When Ag2MgGeS4 in I-4, #82 is calculated with r2SCAN+rVV10, the modulus of rigidity is 15 GPa and the elastic modulus (E) is 41 GPa.
When silver gallium sulfide (AgGa5S8) in P-42m, #111 is calculated with DD-RSH-CAM with spin-orbit coupling, the calculated difference between the lowest direct and fundamental band gaps (E_dir − Eg) in DD-RSH-CAM is 0.27 eV.
We ran r2SCAN+rVV10 on Cu2CdSiSe4 in Pmn21 and found that its atomic volume is 22 Å^3/atom.
When Ba3NiIr2O9 in P63/mmc is calculated with DFT (r2SCAN), the net magnetic moment μ is 0.4 μ_B/atom.
When radium zirconium oxide (RaZrO3) in Pm-3m, #221 is calculated with DD-r2SCANH with spin-orbit coupling, the calculated band-gap energy is 5.5 eV.
We ran DFT (r2SCAN) on thorium silicide (Th3Si2) in P4/mbm, #127 and found that its modulus of rigidity is 51 GPa and its elastic modulus (E) is 130 GPa.
When praseodymium nickel germanide (Pr12Ni6Ge) in Im-3, #204 is calculated with linear response in r2SCAN, the λe-ph is 1.16.
We ran DFT (r2SCAN) on cadmium molybdenum nitride (CdMoN2) in P6_3/mmc, #194 (remark: without scattering by electrons; metallic, and in good metals electrons carry most of the heat; the lattice part leaves out scattering by electrons, so may be too high) and found that its κph,a (300 K, r2SCAN BTE) is 19.86 W/mK, its b-axis lattice thermal conductivity at 300 K from the Boltzmann transport equation with r2SCAN is 19.86 W/mK, its c-axis phonon thermal conductivity κph at T = 300 K (Boltzmann transport equation, r²SCAN meta-GGA) is 4.61 W/mK, its direction-averaged phonon thermal conductivity of the isotopically pure crystal at 300 K from the Boltzmann transport equation with r2SCAN is 16.34 W/mK and its κL along the highest-κ direction at 300 K (r2SCAN, BTE) is 19.86 W/mK.
When InGeO2 in R-3m, #166 is calculated with DFT (r2SCAN), the modulus of rigidity is 52 GPa and the elastic modulus (E) is 137 GPa.
When KZnPO4 in Pna2_1, #33 is calculated with DFT (r2SCAN), the atomic volume is 14 Å^3/atom. As measured, KZnPO4 (Pna21) has a volume of 15.30 Å³/atom (diffraction).
When Mg2SeS in P-4m2, #115 (donors: 5, acceptors: 5, bias: 0.3, share: 32) is calculated with Kwant, on bands from HSE06's form (at 32% exact exchange) with spin-orbit coupling, the tunnel current density J_tun at a reverse voltage of 0.3 V is -5.05 log₁₀ of A/cm².
When zirconium tin oxide (ZrSnO3) in R-3, #148 is calculated with DFT (r2SCAN), the formation energy from the elements is -2.7 eV per atom.
We ran DFT (r2SCAN) on LaRhAl6 intermetallic in P4/mmm, #123 and found that its current spin polarisation (positive for majority spin) is 0.00 %, its ħω_p (minimum over directions) is 3.85 eV, its largest principal plasma frequency is 4.81 eV, its product of bulk resistivity and electron mean free path is 18.4 10⁻¹⁶ Ω m², its resistivity times electron mean free path along the axis where the product is smallest is 16.1 10⁻¹⁶ Ω m² and its (ρλ)_max (worst axis) is 26.1 10⁻¹⁶ Ω m².
When tetragonal GeS2 in I-42d, #122 is calculated with PBEsol, for one domain at 0 K, the absolute c-axis piezoelectric strain coefficient d33 is 0.0 pC/N.
When zirconium aluminum nitride (Zr3AlN) in Pm-3m, #221 is calculated with a learned potential, harmonic, on a structure that the potential relaxed and DFT didn't, the wavenumber of the lowest-lying q = 0 optical phonon computed with an ML potential (negative for an unstable mode) is 119 cm-1, the MLIP highest zone-center phonon frequency without the non-analytical correction is 564 cm-1, the lowest vibrational wavenumber among modes that double the unit cell (machine-learned force field, negative when imaginary) is -105 cm-1, the frequency of the most unstable phonon mode with a machine-learned interatomic potential (negative, or 0 if all modes are stable) is -105 cm-1 and the highest phonon wavenumber calculated with a machine-learning force field is 568 cm-1.
When barium manganese oxide (BaMn2O4) in P2_1/m, #11 is calculated with DFT (r2SCAN), the formation energy from the elements is -2.4 eV per atom.
When CaLa2In3 in P-3m1 is calculated with r2SCAN+rVV10, the atomic volume is 30 Å^3/atom.
When hafnium aluminum nitride (Hf3Al3N) in Fd-3m, #227 is calculated with hybrid DFT (HSE06) (remark: without scattering by electrons; metallic, and in good metals electrons carry most of the heat; the lattice part leaves out scattering by electrons, so may be too high), the κ_lat (a axis, 300 K, HSE06 BTE) is 5.68 W/mK, the phononic thermal conductivity κph parallel to the crystallographic b axis at 300 K from the BTE at the HSE06 level is 5.68 W/mK, the κL,c (300 K, BTE, HSE06) is 5.68 W/mK, the mean phonon thermal conductivity κph at 300 K for isotopically pure material (Boltzmann transport, HSE06) is 5.73 W/mK and the lattice thermal conductivity along the most conductive direction at 300 K from the Boltzmann transport equation with HSE06 is 5.68 W/mK.
We ran r2SCAN, for the best-conducting or the mean polarisation on LuSi2 in Cmcm (remark: above a zero of ε1 at 1.81 eV that is too damped to count) and found that its lowest plasmon energy ħω_p (highest-conductivity or averaged polarization) is 16.65 eV.
We ran DFT (r2SCAN) on a (011) slab of zirconium tin carbide (Zr3SnC) in Cmcm, #63 and found that its electron work function is 3.6 eV.
We ran r2SCAN+rVV10 on Be2Si2AsP3 in C2, #5 and found that its formation energy from the elements is -0.4 eV per atom.
When strontium cobalt nitride (Sr2CoN2) in I4/mmm, #139 is calculated with DFT (r2SCAN), the bulk modulus B0 is 76 GPa.
When a (221) slab of Mn3Pt5 intermetallic in Cmmm, #65 is calculated with DFT (r2SCAN), the surface energy per unit area is 1.8 J m⁻².
We ran Boltzmann equation in the hybrid HSE06+D3 on Sn3Te4 in R-3m (remark: without scattering by electrons; metallic, and in good metals electrons carry most of the heat; the lattice part leaves out scattering by electrons, so may be too high) and found that its lattice thermal conductivity anisotropy ratio κ_max/κ_min at 300 K (BTE, HSE06) is 2.11, its smallest principal value of the HSE06 BTE lattice thermal conductivity tensor at 300 K is 1.20 W/mK and its orientation-averaged phonon thermal conductivity at 300 K calculated with the HSE06 hybrid functional is 2.1 W/mK.